Calculated properties

When GaAlSi2As2 (P63mc) is calculated with HSE06 with spin-orbit coupling where it matters, at 300 K, the HSE06 electron DOS mass is 2.29 m₀.

We ran r²SCAN+U on Cu8ZnCoTa6O24 (R3) and found that its mass density is 8.04 g/cm^3 and its energy above the convex hull of competing phases is 70 meV/atom.

We ran HSE06 on Ga2GeS (I-42d) and found that its volume per atom is 22 Å^3/atom.

When ZnGeO3 (P1) is calculated with HSE06, the computed minimum direct band gap is 3.96 eV.

We ran r²SCAN+rVV10 on KSrP (P4/nmm) and found that its volume per atom is 35 Å^3/atom.

We ran r²SCAN+rVV10 on BiCuS2 (Pnma) and found that its a-axis lattice thermal conductivity at 300 K (r2SCAN, phonon BTE) is 2.92 W/(m K), its r2SCAN lattice thermal conductivity κL in the b direction at 300 K from the phonon Boltzmann equation is 4.30 W/(m K), its c-axis κ_lat at 300 K from first-principles Boltzmann transport (r²SCAN) is 1.82 W/(m K), its phonon mean free path at 50% cumulative lattice thermal conductivity at 300 K (BTE, r2SCAN) is 69.6 nm, its direction-averaged phonon thermal conductivity of the isotopically pure crystal at 300 K from the Boltzmann transport equation with r2SCAN is 3.02 W/(m K) and its 4-phonon to total scattering rate ratio for heat-carrying modes (phonon BTE, r2SCAN, 300 K) is 15.2 %. Measurements on BiCuS2 (Pnma) find a thermal conductivity of 0.5 W/(m K) (300 K).

When ScAl19N18 (P3m1) is calculated with r²SCAN, the volume per atom is 11 Å^3/atom.

When As2SeS2 (P21/c) is calculated with r²SCAN+rVV10, the mass density is 4.00 g/cm^3, the energy above the convex hull of competing phases is -8 meV/atom and the atomization energy per atom is 3.17 eV atom⁻¹.

When V5SiC2 (I4/mcm) is calculated with r²SCAN, the net magnetic moment μ is 0.0 μB/atom.

We ran r²SCAN on Se8S (P1) and found that its shear modulus of elasticity is 7 GPa and its E is 18 GPa.

We ran HSE06 on SrSn4Te5 (I4) and found that its computed minimum direct band gap is 1.00 eV.

When alpha-PbF2 (Pnma) is calculated with r²SCAN+rVV10, the mass density is 8.72 g/cm^3, the energy above the convex hull of competing phases is -187 meV/atom and the atomization energy per atom is 4.22 eV atom⁻¹. In experiments on it, the density is 8240 kg/m³, or 8.24 g/cm³ (orthorhombic, 298 K) and the cohesive energy is 244.2 kcal/mol (PbCl2 type).

We ran HSE06 on scandium niobate (ScNbO4) (P21) (wavelength: 193) and found that its real part of the complex refractive index at 193 nm from HSE06 bands is 2.42 and its birefringence at 193 nm from the HSE06 band structure is 0.199.

When Bi4SiTe7 (P-3m1) is calculated with HSE06 (remark: without spin-orbit coupling), the computed electronic band gap is 0.9 eV.

We ran r²SCAN on Ca4AgO5 (I4/m) and found that its transparency bandwidth above the lowest plasmon energy is 2.73 eV, its width of the photon-energy interval showing hyperbolic behaviour is 1.23 eV, its chroma C* is 19, its CIELAB L* is 39, its CIELAB a* is -6 and its CIE 1976 colour parameter b* is 18.

We ran r²SCAN on B6C (R-3m) and found that its mass density is 2.36 g/cm^3, its energy above the convex hull of competing phases is 54 meV/atom, its atomization energy per atom is 6.44 eV atom⁻¹ and its N(EF) is 0.08 per eV per atom.

We ran r²SCAN+U on a (11-26)-oriented BaCa2WO6 surface (R3) and found that its surface energy is 1.1 J/m^2.

We ran r²SCAN on K4LiAlO4 (Pbca) and found that its B0 is 34 GPa.

When pyrochlore gadolinium pyrogermanate is calculated with r²SCAN, Reuss's bound at 300 K, the bulk modulus in the Reuss approximation at T = 300 K from the r2SCAN meta-GGA is 202.2 GPa.

We ran r²SCAN+U on molybdenum trifluoride (MoF3) (Pm-3m) and found that its mass density is 3.66 g/cm^3 and its energy above the convex hull of competing phases is 28 meV/atom. Experiment gives MoF3 (hexagonal, R-3c) a density of 4.64 g/cm³ (298 K).

We ran r²SCAN+rVV10 on Ac2PbSe (P4/mmm) and found that its E_form is -1.5 eV atom⁻¹.

When a (111)-oriented YIr3B surface (Pm-3m) is calculated with r²SCAN+rVV10, the work function is 4.7 eV.

When Li13Ni6Ge5O21F3 (Cm) is calculated with a learned potential, at 300 K with vibrations, on a structure that the potential relaxed and DFT didn't, the mean atomic volume at T = 300 K from a machine-learned force field with lattice vibrations is 8.66 Å^3/atom.

When 2H-molybdenum disulphide (P63/mmc) is calculated with r²SCAN+rVV10, the volume per atom is 18 Å^3/atom. When it is measured, the volume is 17.73 Å³/atom (diffraction).